Simulation summary

Within DFT (r2SCAN), WVGe₄ (F222) is found to have a calculated E_gap of 0.0 eV. The (0001) surface of trigonal Te (P3121) (18.0 Å film) was studied in BLYP (remark: doubtful: so small a gap may close between the k-points), where its calculated E_gap equals 0.1 eV. As measured, bulk Te (trigonal, P3121) has a band gap of 0.32 eV (quoted from earlier literature). The (11-20) surface of CsSbF₆ (R-3) (11.3-Å-thick slab) was studied in HSE06@PBE, where its calculated E_gap equals 7.9 eV. Within PBE+D3(BJ), a 2D form of Ge₂AsP (Cm) (2L) is found to have a calculated E_gap of 0.8 eV. Within BLYP, the (100) surface of SrCl₂ (Pnnm) (16.5-Å-thick slab) is found to have a calculated E_gap of 5.0 eV. Experimentally, bulk SrCl2 (Fm-3m) has a band gap of 7.5 eV (Cl K and L2).